Simulation summary

Sn2ZrTiO6 (Pmm2) / SevenNet-l3i5 (machine-learned potential) (remark: without LO-TO splitting) / highest zone-center phonon frequency: 783 cm⁻¹
Mg3Y2P4 (P-43m) / PBE / volume: 27.0 Å³ per atom
Sn2K2AsSb (No. 156), +2% axial strain in the [1-100] direction / PET-OMAD-S+D3(BJ) (machine-learned potential) / energy relative to the unstrained cell: 1.405 meV/atom / uniaxial stress, positive in tension: 0.734 GPa
BiAgKCsBr6 (No. 216), +2.25% biaxial strain in (110), no Poisson relaxation / HSE06@PBE / computed band gap: 2.09 eV
CuMgO2 (No. 99), using the MgSnO2 cell parameters / PBE+D3(BJ) / mean distance to the nearest neighbour: 1.942 Å / mean distance from the Cu site to its 4 nearest neighbours: 1.942 Å
α′-InAg3 / PET-OMAD-S (machine-learned potential) / volume: 17.8 Å³ per atom [measured: volume = 17.79 Å³/atom (diffraction)]
Si3GeSSe7, sheet / PBE (remark: doubtful) / work function: 5.40 eV
CdBe5O6 (No. 8) / MACE-MPA-0 (machine-learned potential) / bulk modulus: 116 GPa
Cu2PI (No. 166), using the Mn2PI cell parameters / PBEsol / computed band gap: 0.00 eV
Ta3CN2 (No. 25), -0.8% axial strain in the [100] direction / PBEsol / density of states within about 0.4 eV of the Fermi level: 0.235 states/eV per atom / energy relative to the unstrained cell: 1.423 meV/atom / uniaxial stress, positive in tension: -5.029 GPa
WNbS4 (No. 187), (0001) biaxial strain, ε = -1% / PBE+D3(BJ) / strain normal to the (0001) plane: 0.191 %
W3ZrSi4 (No. 25), +1% axial strain in the [010] direction / PET-OMAD-S (machine-learned potential) / volume: 15.4 Å³ per atom
HfTiNbN3 (P-3m1), P-3m1 order with 33% unlike pairs / MS2 (remark: doubtful: it includes the strain energy of another functional's geometry) / energy relative to the P3m1 order: -0.447 meV/atom
Al2Hf3Sr3C2 (No. 115) / r²SCAN / computed band gap: 0.00 eV
BiAgOTe (No. 129) / PBEsol / formation energy: -0.60 eV per atom
NiPdFeMn (No. 47) / SevenNet-l3i5 (machine-learned potential) / formation energy: -0.05 eV per atom
CoPt2Ni (R3m) / AM05 (remark: doubtful: it includes the strain energy of another functional's geometry) / formation energy: 0.01 eV per atom
VSe2 (No. 164), (0001) biaxial strain, ε = +2.25% / PBE+D3(BJ) / net magnetic moment: 0.00 μB per atom
MnCsI3 (No. 194) / HSE06 / computed smallest direct gap: 3.959 eV / largest spin moment on one atom: 4.516 μB [measured: ordered moment = 3.7 μB (powder, for Mn, neutron diffraction)]
LuScAl2O6 (Fm-3m) / PBEsol / lowest optical phonon at the zone centre (negative if imaginary): -363.2 cm⁻¹ / mean electronic relative permittivity: 5.601
HfGeSi4N8 (R3m) / PBE / volume: 9.6 Å³ per atom
LaIn2N3 (P-3m1) / PET-OMat-S (machine-learned potential) (remark: without LO-TO splitting) / highest zone-center phonon frequency: 497 cm⁻¹
Al2Ga4P5As (No. 8), (001) biaxial strain, ε = +2% / GFN1-xTB (tight binding) / energy relative to the unstrained cell: 6.359 meV/atom / mean in-plane stress, positive in tension: 2.247 GPa
wurtzite ZnS (No. 186), -2.4% biaxial strain in (0001), no Poisson relaxation / revPBE / energy relative to the unstrained cell: 12.63 meV/atom / mean in-plane stress, positive in tension: -4.242 GPa